We ran HSE06 on hexagonal TiZnAl (space group P6<sub>3</sub>/mmc, no. 194) (+2% strain applied along the [1-100] axis) (remark: doubtful) and found that its density of states within about 0.2 eV of the Fermi level is 0.203 states/eV per atom.
When HfCoPdIn (space group P-43m) is calculated with LDA (remark: doubtful: it includes the strain energy of another functional's geometry), the energy relative to the F-43m order is -37.04 meV/atom.
When trigonal MgMnTeO<sub>6</sub> (space group P312, no. 149) (under an applied pressure of 6 GPa) is calculated with LDA (remark: not the ground state), the volume is 9.9 Å³ per atom.
When wurtzite aluminium nitride (shear strain of +1.5% between the [1-100] and [11-20] directions) is calculated with LDA, the calculated smallest direct gap is 4.271 eV. Experimentally, unstrained AlN (P63mc) has a band gap of 6.19 eV (7 K).
We ran r²SCAN-L on trigonal RuRh<sub>4</sub>Ni<sub>5</sub> (space group P3m1, no. 156) and found that its density of states within about 0.2 eV of the Fermi level is 1.591 states/eV per atom, its spin polarisation near the Fermi level is -36.80 % and its largest spin moment on one atom is 0.795 μB.
When orthorhombic ordered SrIn<sub>0.75</sub>Al<sub>0.25</sub> (space group Pmm2, no. 25) (shear strain of +3.6% between the [100] and [001] directions) is calculated with SCAN, the density of states within about 0.2 eV of the Fermi level is 0.547 states/eV per atom.
We ran PBEsol on monoclinic MgGeAl<sub>2</sub>In<sub>2</sub>S<sub>8</sub> (space group Cm, no. 8) and found that its density of states within about 0.4 eV of the Fermi level is 0.097 states/eV per atom.
When tetragonal ordered In<sub>0.5</sub>Al<sub>0.5</sub>P<sub>0.5</sub>As<sub>0.5</sub> (space group I4<sub>1</sub>md, no. 109) is calculated with PBEsol+D3, the density of states within about 0.2 eV of the Fermi level is 0.375 states/eV per atom.